[DFT (r2SCAN)] hcp Pd [P63/mmc]: density of states within about 0.2 eV of the Fermi energy = 2.237 states/eV per atom, mean Fermi speed = 2.546 10⁵ m/s
[DFT-PBEsol] cubic SrZrO3 [Pm-3m], at 5 GPa, started as Pm-3m: V/N = 14 Å3/atom [expt.: SrZrO3 (Pnma) at ambient pressure: volume 13.79 Å³/atom (diffraction)]
[HSE06@PBE] lead hafnium oxide [Pnma, orthorhombic]: calculated band-gap energy = 3.7 eV [expt.: PbHfO3 (perovskite, Pbam): band gap 3.4 eV (optical measurement)]
[PBE+D3(BJ)] Mg3HgO4 [Cmmm]: lowest zone-center optical phonon frequency (negative if imaginary) = 111.0 1/cm
[B3LYP] SnSi7 [P-43m]: calculated band-gap energy = 1.3 eV
[DFT-PBE] MnRh [Pm-3m], -2% biaxial strain in the (001) plane: V/N = 14 Å3/atom [expt.: unstrained MnRh (Pm-3m): volume 14.10 Å³/atom (diffraction)]
[DFT-PBEsol] M'-yttrium orthotantalate, -1.5% biaxial strain in the (100) plane: lattice constant a = 5.154 Å, lattice parameter b = 5.341 Å, unit-cell parameter c = 5.207 Å, calculated density = 7.785 g/cm³, average nearest-neighbour interatomic distance = 1.974 Å, shortest O–neighbor distance in the first coordination shell = 1.874 Å [expt.: YTaO4 (M' monoclinic, P2/c): density 7.55 g/cm³ (lightly doped phosphor); YTaO4 (P2/c): a = 5.11, c = 5.292 Å (XRD, on the paper's own axes)]
[DFT (r2SCAN)] CsCl-type thallium monoiodide (remark: doubtful: it includes the strain energy of another functional's geometry): E_form = -0.8 eV per atom [expt.: TlI (Cmcm): formation enthalpy -31.1 kcal/mol, or -0.674 eV/atom (298 K)]